{"compound": "Ta4AlW5", "space_group": "#123", "method": "DFT (PBEsol)", "remark": "without LO-TO splitting", "highest zone-center phonon frequency [cm⁻¹]": 348}
{"compound": "Zr4PtCu", "space_group": "#97", "method": "PET-OMAD-S (machine-learned potential)", "remark": "without LO-TO splitting", "highest zone-center phonon frequency [cm⁻¹]": 242}
{"compound": "AuPbSb", "space_group": "F-43m", "method": "DFT (PBEsol)", "remark": "without LO-TO splitting", "highest zone-center phonon frequency [cm⁻¹]": 90}
{"compound": "Hf2Ta3NbN6", "space_group": "#187", "method": "DFT (PBEsol)", "remark": "without LO-TO splitting", "highest zone-center phonon frequency [cm⁻¹]": 658}
{"compound": "In2Al2PSb3", "space_group": "#160", "method": "DFT (r2SCAN)", "remark": "without LO-TO splitting", "highest zone-center phonon frequency [cm⁻¹]": 412}
{"compound": "NiPt5Fe2", "space_group": "#139", "system": "-3.6% biaxial strain parallel to (001)", "method": "MACE-MPA-0 (machine-learned potential)", "remark": "without LO-TO splitting", "highest zone-center phonon frequency [cm⁻¹]": 245}
{"compound": "MgLa2Y", "space_group": "#119", "method": "HISS", "remark": "without LO-TO splitting", "highest zone-center phonon frequency [cm⁻¹]": 181}
{"compound": "Hg6S3Se2Te", "space_group": "#157", "method": "DFT (r2SCAN)", "remark": "without LO-TO splitting", "highest zone-center phonon frequency [cm⁻¹]": 245}
{"compound": "Si2Se", "space_group": "#63", "system": "under 2 GPa pressure", "method": "r2SCAN+rVV10", "remark": "without LO-TO splitting", "highest zone-center phonon frequency [cm⁻¹]": 540}
{"compound": "CaCdC4N4S4", "space_group": "#5", "method": "DFT (r2SCAN)", "remark": "without LO-TO splitting", "highest zone-center phonon frequency [cm⁻¹]": 2060}
{"compound": "Cu5Ag", "space_group": "#187", "method": "EAM (force field)", "remark": "without LO-TO splitting", "highest zone-center phonon frequency [cm⁻¹]": 245}
{"compound": "Zn2GaNO2", "space_group": "#36", "method": "MACE-MPA-0 (machine-learned potential)", "remark": "without LO-TO splitting", "highest zone-center phonon frequency [cm⁻¹]": 656}
{"compound": "YHfIr2Al", "space_group": "#119", "method": "MACE-MPA-0 (machine-learned potential)", "remark": "without LO-TO splitting", "highest zone-center phonon frequency [cm⁻¹]": 312}
{"compound": "CaLa2SiN", "space_group": "#123", "method": "hybrid DFT (HSE06)", "remark": "without LO-TO splitting", "highest zone-center phonon frequency [cm⁻¹]": 353}
{"compound": "ordered Ga0.25Al0.75N", "space_group": "#12", "method": "DFT (r2SCAN)", "remark": "without LO-TO splitting", "highest zone-center phonon frequency [cm⁻¹]": 751}
{"compound": "KNa2LaI6", "space_group": "#146", "method": "DFT (r2SCAN)", "remark": "without LO-TO splitting", "highest zone-center phonon frequency [cm⁻¹]": 150}
{"compound": "Sn3Si2C3", "space_group": "Fmm2", "method": "PET-MAD-S 1.6 (machine-learned potential)", "remark": "without LO-TO splitting", "highest zone-center phonon frequency [cm⁻¹]": 976}
{"compound": "RbMgH2F", "space_group": "#123", "system": "ε_[110] = +2.25%, uniaxial", "method": "DFT (r2SCAN)", "remark": "without LO-TO splitting", "highest zone-center phonon frequency [cm⁻¹]": 1047}
{"compound": "In2Ga2AsSb3", "space_group": "P3m1", "method": "DFT (r2SCAN)", "remark": "without LO-TO splitting", "highest zone-center phonon frequency [cm⁻¹]": 219}
{"compound": "ordered Ba0.5Sr0.5Te", "space_group": "#160", "method": "PBEsol+D3(BJ)", "remark": "without LO-TO splitting", "highest zone-center phonon frequency [cm⁻¹]": 156}
{"compound": "Na2HfWO6", "space_group": "#148", "method": "DFT (PBEsol)", "remark": "without LO-TO splitting", "highest zone-center phonon frequency [cm⁻¹]": 923}
{"compound": "tellurium", "space_group": "#152", "system": "under 1.5 GPa pressure", "expt.": "Te (P3221) at ambient pressure: highest zone-centre phonon 142 cm⁻¹ (Raman)", "method": "DFT (PBEsol)", "remark": "without LO-TO splitting", "highest zone-center phonon frequency [cm⁻¹]": 126}
{"compound": "HfIr4Al3", "space_group": "P4/mmm", "method": "PET-OMat-S (machine-learned potential)", "remark": "without LO-TO splitting", "highest zone-center phonon frequency [cm⁻¹]": 372}
{"compound": "YPt2Zn", "space_group": "#139", "method": "PET-OMAD-S (machine-learned potential)", "remark": "without LO-TO splitting", "highest zone-center phonon frequency [cm⁻¹]": 215}